Computed values

At the rev-vdW-DF2 level, ZnGeO2 (space group Cmc21) shows a longest Ge–neighbour distance in the first coordination sphere of 1.893 Å. According to DFT-PBEsol, the rubidium niobium selenide Rb3NbSe4 (space group I-42m) has a formation energy of -0.96 eV atom⁻¹. According to DFT-PBEsol, scheelite SrWO4 (space group I41/a) (-4.5% biaxial strain in the (001) plane) has a volume per atom of 13.8 Å3/atom. At the r2SCAN+SOC level, the zinc tin oxide ZnSnO3 (space group R-3) (using the ZnGeO3 cell parameters) shows a calculated electronic band gap of 2.85 eV. Experiment gives unstrained ZnSnO3 (R-3) a band gap of 3.7 eV (powder, optical absorption). At the DFT-PBEsol level, the bismuth manganese iron oxide Bi2MnFeO6 (space group R3) (biaxially strained by +1.5% in the (0001) plane) shows a density of states within about 0.2 eV of the Fermi energy of 0.405 states/eV per atom, a spin polarisation in the vicinity of the Fermi level of -94.79 %, a maximum site-projected spin moment of 3.479 Bohr magnetons, a strain energy of 3.702 meV per atom and a mean in-plane stress (negative in compression) of 3.714 GPa. According to AM05, intermetallic MnFe3Pt2Pd2 (space group Pmmm) (remark: doubtful: it includes the strain energy of another functional's geometry) has a formation energy of -0.04 eV atom⁻¹. At the r2SCAN+rVV10 level, the hafnium tungsten nitride HfWN2 (space group P-3m1) (biaxially strained by +1% in the (10-10) plane) shows a density of states within about 0.2 eV of the Fermi energy of 0.189 states/eV per atom and a Fermi velocity averaged over the Fermi surface of 4.288 10⁵ m/s. At the DFT-PBEsol level, the zinc oxide ZnO (at a pressure of 4 GPa) shows a lowest optical phonon frequency at Γ (imaginary shown as negative) of 89.27 1/cm. According to MACE-MPA-0 (machine-learned potential), the protactinium antimonide Pa3Sb4 (space group I-43d) (uniaxially strained by +1% along [110]) has a strain energy of 0.820 meV per atom and a uniaxial normal stress (compression negative) of 0.968 GPa. According to LDA (VWN), intermetallic IrAg3 (space group Cmmm) (at a pressure of 4 GPa) has a density of states within about 0.2 eV of the Fermi energy of 0.597 states/eV per atom and a Fermi velocity averaged over the Fermi surface of 5.431 10⁵ m/s. At the DFT-PBE level, the strontium tin titanium oxide Sr2SnTiO6 (space group P4/mmm) shows a calculated min. direct gap of 2.299 eV. At the DFT-PBEsol level, Cd3PAs (space group P-6m2) shows a calculated electronic band gap of 0.00 eV. At the DFT-PBE level, intermetallic CaCu5 (space group P6/mmm) shows a density of states within about 0.2 eV of the Fermi energy of 0.410 states/eV per atom. According to DFT-PBE, SnGeSi4N8 (space group Pm) (biaxially strained by -1.5% in the (001) plane) has a strain energy of 5.703 meV per atom and a mean in-plane stress (negative in compression) of -5.014 GPa. At the DFT (LDA) level, intermetallic PtIn2 (space group I4/mcm) shows a density of states within about 0.2 eV of the Fermi energy of 0.376 states/eV per atom. According to DFT-PBEsol, Ga4AlP4As (space group Imm2) has a volume per atom of 20.7 Å3/atom.